Task: estimate the DFT (LDA) result for open-framework Si (Si24) (+0.8% uniaxial strain along [010]).
Answer: volume 21.3 Å³ per atom
Experimentally, unstrained Si (Fd-3m) has a volume of 20.02 Å³/atom (298 K, diffraction).